Simulation summary

Q: What does DFT (PBEsol) give for the (001) surface of WIrO4 in P21/c (7.8 Å film)?
A: The mean nearest-neighbour (NN) spacing is 1.895 Å, the film thickness t from the outermost nuclear positions is 6.505 Å and the shortest interatomic distance is 1.812 Å.

Task: estimate the DFT (PBEsol) result for K2HgO2 in I4/mmm.
Answer: ΔH_f -1.12 eV atom⁻¹

Task: estimate the DFT (PBE) result for the (11-20) surface of Ga4P2AsSb in R3m (10.2 Å film).
Answer: calculated smallest direct gap 0.821 eV

Q: What does r2SCAN meta-GGA give for Sn4S5Se3 in R3m?
A: The ΔH_f is -0.46 eV atom⁻¹.

Experimentally, CdSnP2 (I-42d) has an electron mass of 0.035 m_e (density-of-states).
Q: What does r2SCAN+D3(BJ) give for chalcopyrite CdSnP2 in I-42d?
A: The CBM effective mass is 0.08 m_e.

Q: What does r2SCAN meta-GGA give for the (11-20) facet of GeSb2Se4 in R-3m (9.7 Å slab)?
A: The density of states within about 0.2 eV of the Fermi energy is 0.267 states/eV per atom.

Task: estimate the vdW-DF-cx result for the (001) surface of marcasite FeTe2 in Pnnm (7.8 Å film) (remark: doubtful: it includes the strain energy of another functional's geometry).
Answer: surface formation energy 1.32 J/m²

Q: What does r2SCAN meta-GGA give for TiVO4 in I-4m2 (remark: doubtful: it includes the strain energy of another functional's geometry)?
A: The ΔH_f is -2.92 eV atom⁻¹.

Q: What does r2SCAN meta-GGA give for a sheet of MnAsS3 (remark: not the ground state; doubtful: the result may owe much to the strain of another method's geometry)?
A: The magnetization M is 0.55 μ_B/atom.

Q: What does DFT (PBE) give for neutral platinum on the scandium site (Pt_Sc) in Cu3Au-type ScPt3 (Pt-rich case, periodic cell with 32 atoms)?
A: The formation energy E_f is 0.42 eV.

Task: estimate the r2SCAN meta-GGA result for arsenic incorporated on the silicon sublattice (As_Si) (site 2 of 2) in Ge5Si in P3m1 (sublattice concentration 1/6).
Answer: lattice parameter a 3.982 Å, c 19.66 Å, average distance from the dopant site to its 4 nearest neighbors 2.522 Å and relative change in mean atomic volume 0.968 %

Task: estimate the DFT (PBEsol) result for BeZnSTe in Cm (remark: without LO-TO splitting).
Answer: ω_max(Γ) 539 1/cm

Experimentally, Hf0.5Ti0.5O2 (orthorhombic, Pbcn) has an optical gap of 3.42 eV (film, as deposited, indirect allowed transition, XPS Hf:Ti 0.48:0.52, optical absorption).
Q: What does optB88-vdW give for ordered Hf0.5Ti0.5O2 in P2/c?
A: The calculated bandgap energy is 2.76 eV.

Task: estimate the SCAN result for the (0 0 1) facet of rock-salt lead selenide in Fm-3m (12.2 Å slab).
Answer: ionization energy 4.55 eV

Task: estimate the PBE+D3(BJ) result for a sheet of Ti2N2ClBr in R3m (N = 2 layers) (remark: doubtful).
Answer: ionization energy 5.51 eV

Task: estimate the MACE-MPA-0+D3(BJ) (machine-learned potential) result for a neutral aluminum vacancy defect (Vac_Al) (site 2 of 5) in ordered AlP0.8As0.2 in R3m (pure-element reservoirs, 70-atom supercell).
Answer: formation energy E_f 3.12 eV

Task: estimate the r2SCAN+D3(BJ)-ATM result for ordered NbAs0.5P0.5 in Imm2.
Answer: calculated bandgap energy 0.00 eV

Task: estimate the DFT-LDA result for the (0 1 0) facet of indium antimonide in Pmmn (12.2 Å slab) (remark: doubtful).
Answer: surface formation energy 0.41 J/m²

Task: estimate the PET-OMAD-S (machine-learned potential) result for neutral tantalum on the aluminum site (Ta_Al) in HfTaAlC in P-3m1 (pure-element reservoirs, 32-atom supercell).
Answer: formation energy E_f 1.38 eV

Task: estimate the HSE06 hybrid DFT result for arsenic incorporated on the sulfur sublattice (As_S) in HfSnSSe3 in P3m1 (sublattice concentration 1/4).
Answer: calculated largest energy gap near the Fermi level 0.592 eV and maximum local spin moment 0.203 Bohr magnetons

Q: What does DFT (PBEsol) give for the (0 0 1) facet of ZrPtSi in Pnma (3.8 Å slab)?
A: The mean nearest-neighbour (NN) spacing is 2.471 Å, the film thickness t from the outermost nuclear positions is 2.197 Å and the shortest interatomic distance is 2.338 Å.

Task: estimate the DFT (PBE) result for VNbO5 in P1.
Answer: density ρ 3.926 g cm⁻³, mean nearest-neighbour (NN) spacing 1.770 Å and mean separation ⟨d⟩ between vanadium and its 6 closest neighbors 1.971 Å

Experiment gives bulk Ga2O3 (α, corundum, R-3c) a band gap of 5.1 eV.
Task: estimate the DFT (PBEsol) result for the (0001) facet of α-gallium oxide in R-3c (6.7 Å slab).
Answer: calculated bandgap energy 3.14 eV

Q: What does DFT (PBEsol) give for the (1 0 0) facet of GdFe2Ge2 in I4/mmm (8.0 Å slab)?
A: The vacuum work function is 4.21 eV.

Q: What does PET-OMAD-S (machine-learned potential) give for In4AlGaP4As2 in Cm?
A: The atomic volume is 24.5 A^3/atom.

Q: What does r2SCAN meta-GGA give for nitrogen incorporated on the oxygen sublattice (N_O) (next to 2 Ca and 2 Zn) in CaZn3O4 in Amm2 (N doping level: 6.25%)?
A: The net spin magnetic moment per cell is 1 Bohr magnetons.

Task: estimate the r2SCAN+D3(BJ)-ATM result for the (10-10) surface of Cu2InAlO4 in P-3m1 (13.3 Å film).
Answer: conduction band minimum below the vacuum level 4.19 eV

Task: estimate the r2SCAN meta-GGA result for BaSrTe2O6 in Pm (remark: doubtful: it includes the strain energy of another functional's geometry).
Answer: mixing enthalpy with respect to P21/m BaTeO3 and P21/m SrTeO3 7.676 meV/atom

Q: What does r2SCAN meta-GGA give for Pb6SeS5 in C2/m?
A: The calculated smallest direct gap is 0.757 eV.

Experimentally, NbSe2 (P63/mmc) has a work function of 5.9 eV.
Task: estimate the r2SCAN meta-GGA result for a sheet of 3R-NbSe2 in R3m (1 layer).
Answer: vacuum work function 5.65 eV

Task: estimate the DFT (PBEsol) result for a neutral phosphorus vacancy defect (Vac_P) (next to 3 Ga and 1 P) in ordered Ga0.5Al0.5P in R3m (cell size N_atoms = 28).
Answer: average outward displacement of the defect's nearest neighbors -0.128 Å and maximum displacement of a host atom from its unrelaxed position 0.491 Å

Q: What does PBE+D3(BJ) give for a sheet of HfZr2TiS8 in Amm2 (layer count 1)?
A: The cleavage energy E_cl is 0.37 J/m².